RuFeCo4 in Pmmm / r²SCAN / DOS near EF (about ±0.2 eV) 0.862 states/eV per atom / spin polarization near EF -32.39 % / highest spin magnetic moment among all atomic sites 2.778 Bohr magnetons
AgCo2Cu3 in P4/mmm / r2SCAN+rVV10 / average volume per atom 12.2 Å³ per atom
Au2I4NaTl in I222 / r²SCAN (remark: doubtful) / electron effective mass 1.20 m₀
C5H6N2O5 in P-1, under 6 GPa pressure / PBEsol+D3(BJ) / calculated band gap Eg 2.30 eV
HfBi in P213 / PET-OMAD-S (machine-learned potential) / heat of formation -0.26 eV per atom
AlB2Mn2 MAB phase, (100)-plane biaxial strain: +2.4%, cell clamped out of plane / optPBE-vdW / calculated band gap Eg 0.00 eV; vs experiment: unstrained AlB2Mn2 (Cmmm): band gap 0 eV (metallic, no gap)
C6GeSi3 in Cm, uniaxially strained by -1.2% along [100] / SevenNet-0 (machine-learned potential) / strain-induced change in total energy 1.340 meV atom⁻¹ / uniaxial stress σ (positive in tension) -3.709 GPa
CdSe in P6_3/mmc, initial symmetry C2/m / r2SCAN+D3(BJ) / heat of formation -0.63 eV per atom; vs experiment: CdSe (wurtzite, P63mc): formation enthalpy -34.6 kcal/mol (298 K)
CF4 phase II, (001)-plane biaxial strain: +1.5%, cell clamped out of plane / LDA / calculated lowest direct bandgap 9.067 eV
C34H42N6NiS4 in P-1, at 0.5 GPa / LDA (remark: doubtful: the cell isn't fully relaxed) / average volume per atom 8.9 Å³ per atom; vs experiment: C34H42N6NiS4 (P-1) at ambient pressure: volume 10.96 Å³/atom (296 K, diffraction)
GeO2Sr2Te2 in C2/m, under 3 GPa pressure / MGGAC / electron effective mass 1.46 m₀
CO2Zr6 in P-31m / PBEsol / average volume per atom 15.8 Å³ per atom
C10H8Br2Cl2N2Pd in P-1, under 1 GPa pressure / HSE06+D3(BJ) (remark: without LO-TO splitting) / highest optical phonon frequency at Γ 3257 cm-1
Co2Sb2Zr in P-3m1 / MACE-MPA-0 (machine-learned potential) / heat of formation -0.23 eV per atom
AgCu3Ni2 in P4/mmm / EAM (force field) (remark: doubtful: it relaxed to a cell whose proportions differ from the given one's by over 8%) / c44 57.75 GPa / νH 0.346 / polycrystalline longitudinal sound velocity 4.274 km s⁻¹ / vt (polycrystal) 2.072 km s⁻¹ / ΘD (elastic) 297.3 K
Pd7Ge4 in Imm2 / r²SCAN / theoretical density 10.12 g/cm³ / mean nearest-neighbour (NN) spacing 2.478 Å / unit-cell edge length a 3.832 Å / b lattice parameter 11.97 Å / c-axis lattice parameter 7.407 Å / average distance from the Pd site to its first coordination shell 2.854 Å
HfRh5 in Cmmm, -1.5% (100) biaxial strain / r²SCAN / maximum first-shell bond length around hafnium 2.758 Å / out-of-plane strain ε⊥ for the (100) orientation 1.559 %
GeMn2Pd4Si in Amm2, alternating spin-up and spin-down (110) planes / r²SCAN (remark: doubtful: it includes the strain energy of another functional's geometry) / total energy relative to the ferromagnetically initialized calculation 60.69 meV per Mn atom
As2La8S3Sb3 in C2/m, uniaxially strained by -0.5% along [001] / r²SCAN / calculated band gap Eg 0.00 eV
S3Sb2 in P2_1/m / SOGGA / shear modulus (VRH average) 16.72 GPa / VRH Young's modulus 42.12 GPa / νH 0.259 / polycrystalline longitudinal sound velocity 3.436 km s⁻¹ / vt (polycrystal) 1.958 km s⁻¹
4H-SnS2 in P63mc / HSE06+D3 / absorption edge at α = 10 μm⁻¹ 3.712 eV / reflectance at 589 nm 20.40 % / refractive index at 589 nm 2.648 / Im(ñ) at 589 nm 0.000 / refractive index at 193 nm 2.859 / Im(ñ) at 193 nm 1.887; vs experiment: SnS2 (P-3m1): refractive index 2.16 (at 589 nm, least principal value)
InSe in P4_12_12 / r²SCAN / absorption edge at α = 10 μm⁻¹ 2.108 eV / reflectance at 589 nm 32.33 % / refractive index at 589 nm 3.571 / Im(ñ) at 589 nm 0.460 / refractive index at 193 nm 1.253 / Im(ñ) at 193 nm 1.509
CdHg2S2Se in R3m, -2.25% (0001) biaxial strain / r²SCAN / out-of-plane strain ε⊥ for the (0001) orientation 2.094 %
CdSc2HfO6 in P-6m2 / M11-L / DOS near EF (about ±0.2 eV) 0.103 states/eV per atom
CHf2Zn in P6_3/mmc / PET-OMat-S (machine-learned potential) / c44 51.03 GPa / νH 0.257 / polycrystalline longitudinal sound velocity 4.434 km s⁻¹ / vt (polycrystal) 2.535 km s⁻¹ / ΘD (elastic) 329.2 K
hexagonal LiO in P6_3/mmc, initial symmetry P63/mmc / MACE-MPA-0 (machine-learned potential) / heat of formation -1.52 eV per atom; vs experiment: formation enthalpy -151.7 kcal/mol for Li2O2 (298 K)
La2Sn2O7 in Fd-3m / PBE0 / calculated lowest direct bandgap 5.160 eV; vs experiment: band gap 4.5 eV (pyrochlore)
O9Pb3Ti2Zr in P4/mmm / r²SCAN / average volume per atom 13.0 Å³ per atom
Hf3N4Zr2 in C2/m / r²SCAN / shortest N–neighbor distance in the first coordination shell 2.207 Å / maximum first-shell bond length around nitrogen 2.385 Å
Al5NiPt4 in P3m1 / PET-OMat-S (machine-learned potential) / bulk modulus K 135 GPa
Sn2LaTaO6 in R-3 / HSE06 / average volume per atom 15.4 Å³ per atom
Al3CN3Nb in P3m1 / PBEsol+DMFT / largest long-lived d-shell local moment in the paramagnetic state 0.118 Bohr magnetons / maximum equal-time d-shell moment 1.645 Bohr magnetons / quasiparticle mass enhancement 1.065